Calculated properties

Formula & Symmetry & System & experiment & Functional & Remark & Result \\
\hline
InAlAsSb & P3m1, trigonal & (11$\bar{2}$0) surface, 8.6 Å thick film & - & WC & - & CBM depth below vacuum 3.73 eV \\
Ni$_{6}$In$_{2}$SnSb & P2, monoclinic & Pb at the In position (site 2 of 2), 1 in every 6 substituted & - & DFT-r2SCAN & - & density of states N(E) averaged over approximately E$_{F}$ ± 0.4 eV 0.572 states/eV per atom \\
YPdBC & - & (100)-oriented film, thickness: approx. 9 Å, indexing: ordered cell & - & rev-vdW-DF2 & - & E$_{vac}$ − E$_{F}$ 3.99 eV \\
WMoSSe$_{3}$ & P2$_{1}$/m, monoclinic & 2D sheet, 2 layers thick & - & PET-MAD-S 1.6+D3(BJ) (machine-learned potential) & - & cleaving energy 0.45 J/m2 \\
YbHg & Pm$\bar{3}$m, cubic & (110) surface, 15.6 Å thick film & - & DFT-r2SCAN & - & E$_{vac}$ − E$_{F}$ 3.33 eV \\
Y2Sc4InN7 & C2/m & - & - & DFT-r2SCAN & - & cell parameter a 14.31 Å; length of lattice vector b 3.291 Å; unit-cell edge length c 8.015 Å \\
hexagonal perovskite barium nickelate & - & beryllium incorporated on the oxygen sublattice (Be_O), 1/18 substitution & - & DFT-r2SCAN & doubtful & substitution energy 0.88 eV \\
Nb$_{4}$AlC$_{3}$ MAX phase & - & Si at the C position (site 1 of 2), 16.7% Si doping & - & DFT-HSE06 & - & density of states N(E) averaged over approximately E$_{F}$ ± 0.4 eV 0.386 states/eV per atom \\
tetragonal SrTiO$_{3}$ & - & Na at the Ti position, 1 in every 8 substituted & SrTiO3 (perovskite, I4/mcm): band gap = 3.25 eV (single crystal, 8 K, time-gated photoluminescence) & DFT-HSE06 & - & theoretical widest band gap in the vicinity of the Fermi level 2.577 eV; theoretical HOMO-LUMO gap 0.000 eV; M$_{tot}$ per cell 3 Bohr magnetons; maximum local spin moment 0.368 Bohr magnetons \\
Ru$_{3}$GeSi$_{2}$ & P4/mmm, tetragonal & neutral antisite Ru on the Si sublattice, pure-element reservoirs, 24-atom supercell & - & DFT-r2SCAN & - & ΔE$_{f}$ 2.79 eV \\
TiMo$_{6}$Al & Pm$\bar{3}$, cubic & - & - & DFT-r2SCAN & - & density of states N(E) averaged over approximately E$_{F}$ ± 0.4 eV 0.653 states/eV per atom \\
PdZnIn$_{4}$ & P4/mmm, tetragonal & - & - & DFT-PBEsol & without LO-TO splitting & highest phonon wavenumber at q = 0 (without LO–TO splitting) 171 cm^-1 \\
CeNi$_{9}$Si$_{2}$ & I4$_{1}$/amd, tetragonal & neutral vacant Ni site (12-fold site), 24-site supercell & - & DFT-r2SCAN & - & density of states N(E) averaged over approximately E$_{F}$ ± 0.4 eV 1.139 states/eV per atom \\
ZrCrB & P4/nmm, tetragonal & neutral vacant Zr site, pure-element reservoirs, 24-atom supercell & - & PET-OMat-S (machine-learned potential) & - & ΔE$_{f}$ 3.96 eV \\
NiHfAs2 & P4/nmm & (100) surface, 7.6 Å film & - & r²SCAN+rVV10 & - & surface energy 1.56 J/m2 \\
Ga4P3Sb & Amm2 & Te substituting for Sb, 1 in 4 & - & BEEF-vdW & - & substitution energy 0.11 eV \\